Simulation summary

| compound | space group | system | measured | functional | remark | result |
|---|---|---|---|---|---|---|
| orthorhombic Ag2AsS3 | Imm2, No. 44 | - | - | DFT (r2SCAN) | doubtful: the average over energy may be far from the value at the Fermi level itself, and can even change the other way | density of states within about 0.2 eV of the Fermi level 0.474 states/eV per atom |
| cubic RhAsSe | P2_13, No. 198 | at 10 gigapascals | RhAsSe (pyrite type, Pa-3) at ambient pressure: density 8.16 g/cm³ (298 K, X-ray density) | DFT (r2SCAN) | - | lattice constant a 5.851 Å; density 8.517 g/cm³; mean distance to the nearest neighbour 2.403 Å; shortest distance from Rh to its first shell of neighbours 2.415 Å; longest distance from Rh to its first shell of neighbours 2.462 Å; change in volume -5.834 % |
| tetragonal intermetallic MoCo | P4/mmm, No. 123 | - | - | PBEsol+DMFT | - | largest lasting moment of a d shell in the paramagnet 0.172 μB; largest instantaneous moment of a d shell 1.751 μB; mass enhancement of the quasiparticles 1.348 |
| MgZn2Se3 | P3m1 | - | - | DFT (PBEsol) | - | volume 23.6 Å³/atom |
| orthorhombic Ca3SiO | Imma, No. 74 | +1% isotropic strain within the (001) plane | unstrained Ca3SiO (Pnma): volume 20.98 Å³/atom (diffraction) | DFT (PBEsol) | - | volume 20.5 Å³/atom |
| tetragonal CaPbO2S | P4mm, No. 99 | - | - | MACE-MPA-0 (machine-learned potential) | - | lowest optical phonon at the zone centre (negative if imaginary) 83.98 cm⁻¹ |
| hexagonal CaPdO3 (calcium palladium oxide) | P6_322, No. 182 | - | - | r2SCAN+D3(BJ) | - | calculated band gap 2.00 eV |
| SnSiGe2 | R3m | at 2 GPa | - | hybrid DFT (HSE06) | - | calculated band gap 0.38 eV |
| SrAl2P2 | P63/mmc | - | - | DFT (r2SCAN) | - | mean electron mass 0.41 m_e |
| CaBr2 | R-3m | - | - | HSE06+D3(BJ) | - | calculated smallest direct gap 5.842 eV |
| monoclinic Cs2KTlF4 (cesium potassium thallium fluoride) | Cm, No. 8 | - | - | DFT (r2SCAN) | - | mean electron mass 0.79 m_e |
| trigonal In3Al3NP5 | P3m1, No. 156 | +0.5% [1-100] uniaxial strain | - | hybrid DFT (HSE06) | - | volume 21.3 Å³/atom |
| tetragonal K2MgGeSe4 | I-42m, No. 121 | - | - | SevenNet-0 (machine-learned potential) | - | energy of formation -0.98 eV/atom |
| SrLaPd2As2 | P-3m1 | - | - | vdW-DF3-opt2 | - | volume 22.9 Å³/atom |
| orthorhombic TaW2MoAs4 (tantalum tungsten molybdenum arsenide) | Amm2, No. 38 | - | - | hybrid DFT (HSE06) | - | volume 16.2 Å³/atom |
| emplectite CuBiS2 | - | at 4.5 gigapascals | CuBiS2 (Pnma) at ambient pressure: band gap 1.65 eV | r2SCAN+D3(BJ)-ATM | - | calculated smallest direct gap 0.999 eV |
| orthorhombic RbNa2H3 (rubidium sodium hydride) | Immm, No. 71 | - | - | mBEEF | - | mean electron mass 0.75 m_e |
| monoclinic Na2HgSnSSe3 | Cm, No. 8 | - | - | DFT-LDA | - | mean electron mass 0.14 m_e |
| cubic Ti4N (titanium nitride) | Pm-3m, No. 221 | lattice fixed to that of Zr4N | - | DFT (r2SCAN) | - | spin polarisation near the Fermi level -31.60 %; largest spin moment on one atom 1.234 μB |
| tetragonal intermetallic SrHg2Mg2 | I4/mmm, No. 139 | - | - | hybrid DFT (HSE06) | - | energy of formation -0.39 eV/atom |
| monoclinic Bi2Se3 (bismuth selenide) | P2_1/m, No. 11 | -4.5% biaxial strain in (100), no Poisson relaxation | unstrained Bi2Se3 (R-3m): highest zone-centre phonon 174.5 cm⁻¹ (single crystal, Raman scattering) | DFT (r2SCAN) | without LO-TO splitting | top optical phonon 191 cm-1 |
| orthorhombic intermetallic Pd3Pt5 | Amm2, No. 38 | - | - | EAM (force field) | - | elastic Debye temperature 251.9 K |
| YPt5Te | P4/mmm | - | - | HISS | - | volume 18.0 Å³/atom |
| scheelite SrWO4 | I4_1/a, No. 88 | - | formation enthalpy -1639.7 kJ/mol (tetragonal, 298 K) | WC | doubtful: it includes the strain energy of another functional's geometry | energy of formation -2.77 eV/atom |